Compound & Symmetry & Case & Functional & Remark & Atomic volume [Å³ per atom] & experimental value \\
\hline
Y$_3$InGaN$_5$ & R3m, No. 160 & - & SevenNet-l3i5 (machine-learned potential) & - & 13.4 & - \\
InAgOTe & P3m1, No. 156 & - & MACE-MPA-0 (machine-learned potential) & doubtful: it relaxed to a cell whose proportions differ from the given one's by over 8% & 22.4 & - \\
CdAu$_3$ & Pm$\bar{3}$m, No. 221 & - & MACE-MPA-0 (machine-learned potential) & - & 18.6 & CdAu3 (P4/mmm): volume = 17.46 Å³/atom (diffraction) \\
Cs3CuO & P63/mmc & -1% uniaxial strain along [1-100] & PBEsol & - & 36.4 & - \\
B1 SrO & - & at 5 GPa & rigid-ion Morse (force field) & - & 16.1 & SrO (Fm-3m) at ambient pressure: volume = 17.18 Å³/atom (diffraction) \\
HoFe8Pb3 & C2/c, monoclinic & - & PBE & - & 16.7 & - \\
Nb$_4$Ag & I4/mmm, No. 139 & - & PBEsol & - & 17.4 & - \\
Sn3PtS8 & C2/m & - & r²SCAN+rVV10 & - & 22.0 & - \\
HfTi$_3$O$_8$ & C2/m, No. 12 & +1.5% uniaxial strain along [010] & PET-MAD-S 1.6 (machine-learned potential) & - & 11.0 & - \\
CoCu & P3m1, No. 156 & -1.5% biaxial strain in the (0001) plane & MEAM (force field) & - & 11.3 & - \\
Si$_5$C$_4$Ge & R3m, No. 160 & - & GFN1-xTB (tight binding) & - & 13.7 & - \\
delta′-Ti$_2$N & - & -1.5% biaxial strain in the (100) plane & PET-OMat-S (machine-learned potential) & - & 12.5 & unstrained Ti2N (I41/amd): volume = 12.58 Å³/atom (diffraction) \\